Compound  Space group  System  Theory  Remark  top zone-centre optical mode [cm⁻¹]  measured
Sn2ZrNbO6  R3m  -  MACE-MPA-0 (machine-learned potential)  without LO-TO splitting  628  -
CsRbI2  P4/mmm  -  PBE+D3(BJ)  without LO-TO splitting  76  -
LiNbO3-type MgTiO3  R3c  -  MACE-MPA-0 (machine-learned potential)  without LO-TO splitting  787  MgTiO3 (R-3): highest zone-centre phonon 714 cm⁻¹ (powder, 293 K, Raman spectroscopy)
Pb2TiSiO6  P4/mmm  -  SevenNet-0 (machine-learned potential)  without LO-TO splitting  679  -
Mn3PtNi2Sb3  P3m1  -  SevenNet-0 (machine-learned potential)  without LO-TO splitting  197  -
TaW2Cr2  I4/mmm  -  MACE-MPA-0 (machine-learned potential)  without LO-TO splitting  256  -
ThCr2Si2-type LaPd2As2  -  under biaxial strain of +2% in the (001) plane, other dimensions fixed  LDA  without LO-TO splitting  225  -
SrClI  F-43m  -  PBE  without LO-TO splitting  117  -
beta-InSe  -  (0001) in-plane biaxial strain of +0.8%  LDA  without LO-TO splitting  226  unstrained InSe (P63/mmc): highest zone-centre phonon 227 cm⁻¹ (micro-Raman at room temperature)
tetragonal AuZn2  I4/mmm  +0.75% strain applied along the [110] axis  vdW-DF-cx  without LO-TO splitting  221  -
SnSi2  I-4m2  +1.6% biaxial strain in the (110) plane, other dimensions held  GFN1-xTB (tight binding)  without LO-TO splitting  412  -
trigonal Cu2InGaO4  P-3m1  +2.4% strain applied along the [1-100] axis  PBEsol  without LO-TO splitting  722  -